DFT results

Within r2SCANh, ilmenite-type MgSnO3 (space group R-3) is found to have a calculated minimum direct energy gap of 4.69 eV, a volumetric mass density of 5.67 g/cm³ and an energy above the lowest-energy combination of other phases of 11 meV per atom.
Ag<sub>2</sub>CdSnTe<sub>2</sub>Se<sub>2</sub> (space group P1, No. 1) was studied in HSE06, where its calculated minimum direct energy gap equals 0.82 eV.
SmTmO3 (space group Pnma) was studied in PBE0 (remark: 4f levels left out), where its calculated minimum direct energy gap equals 7.06 eV and its calculated band gap with SOC equals 7.03 eV.
K<sub>2</sub>Cu<sub>3</sub>Ge<sub>5</sub>O<sub>14</sub> (space group P-1, No. 2) was studied in r2SCAN+U, where its calculated minimum direct energy gap equals 2.31 eV.
Ra<sub>2</sub>PrInSe<sub>5</sub> (space group Cmc2<sub>1</sub>, No. 36) was studied in HSE06 (remark: 4f levels left out), where its calculated minimum direct energy gap equals 1.85 eV.
Within HSE06, copper(I) tetracyanoborate (space group P-43m, No. 215) is found to have a calculated minimum direct energy gap of 4.95 eV, a volumetric mass density of 1.84 g/cm³ and an energy above the lowest-energy combination of other phases of 510 meV per atom. Measurements on it find a density of 1.849 g/cm³ (from X-ray cell).
scheelite-type calcium molybdenum oxide (non-spin-polarized) was studied in r2SCAN0, where its calculated minimum direct energy gap equals 6.15 eV and its volumetric mass density equals 4.33 g/cm³. When CaMoO4 (I41/a) is measured, the band gap is 4.76 eV (single crystal, optical absorption edge). When CaMoO4 (powellite, tetragonal, I41/a) is measured, the density is 4.256 g/cm³ (X-ray).
MoSeS (space group R3m) was studied in r2SCAN+D4, where its calculated minimum direct energy gap equals 1.64 eV.
Within HSE06, scheelite-type BaWO4 (space group I41/a) is found to have a calculated minimum direct energy gap of 6.47 eV, a calculated band gap with SOC of 6.37 eV, a volumetric mass density of 6.29 g/cm³ and an energy above the lowest-energy combination of other phases of -113 meV per atom. When it is measured, the density is 6.4 g/cm³ (tetragonal).
BeVS<sub>3</sub> (space group Cmc2<sub>1</sub>, No. 36) was studied in HSE06, where its calculated minimum direct energy gap equals 1.59 eV.
CuIn2PS2 (space group I-4m2) was studied in HSE06, where its calculated minimum direct energy gap equals 0.91 eV and its calculated band gap with SOC equals 0.91 eV.
IGZO (space group R3m, No. 160) was studied in r2SCANh, where its calculated minimum direct energy gap equals 2.73 eV, its calculated band gap with SOC equals 2.71 eV, its volumetric mass density equals 6.45 g/cm³ and its energy above the lowest-energy combination of other phases equals 22 meV per atom. Measurements on ZnInGaO4 (R-3m) find a band gap of 3.5 eV (single crystal) and a density of 6.1 g/cm³ (single crystal, epitaxial film, X-ray reflectivity). Measurements on ZnInGaO4 (phase not stated) find a band gap of 3.4 eV.
Within HSE06, antiperovskite Ca<sub>3</sub>BiN is found to have a calculated minimum direct energy gap of 1.05 eV, a volumetric mass density of 4.88 g/cm³ and an energy above the lowest-energy combination of other phases of -135 meV per atom.
Within HSE06, SrZn<sub>2</sub>P<sub>2</sub> (space group P-3m1, No. 164) is found to have a calculated minimum direct energy gap of 1.81 eV. When SrZn2P2 (P-3m1) is measured, the smallest direct gap is 1.89 eV (powder, diffuse reflectance).
Within r2SCAN+rVV10, Cd5SeS4 (space group P63mc) (no spin) is found to have a calculated minimum direct energy gap of 1.25 eV.
Within HSE06, TmCu₃S₃ (space group R3̄) (remark: 4f levels left out) is found to have a calculated minimum direct energy gap of 2.53 eV and a calculated band gap with SOC of 2.51 eV.